Computed values

Experiment gives Fe4 O11 Sr4 (Cmmm) an ordered moment of 3.55 μB (orthorhombic oxygen-vacancy-ordered perovskite, powder, for Fe, neutron diffraction). HSE06 predicts that Fe4 O11 Sr4 (space group Cmmm) (remark: not the ground state) has a maximum site-projected spin moment of 4.053 μB. r2SCAN predicts that neutral antisite palladium on the magnesium sublattice (Pd$_{\mathrm{Mg}}$) in Mg1 Pd4 Y3 (space group P4/mmm) (32-atom supercell, elemental reference states) has a formation enthalpy of 0.35 eV.